Calculated properties

rhombohedral ZrSiO<sub>4</sub> (R-3m, #166), at 8 GPa by PET-OMAD-S (machine-learned potential) => average volume per atom 21 Å³ per atom; vs experiment: ZrSiO4 (I41/amd) at ambient pressure: volume 10.95 Å³/atom (diffraction)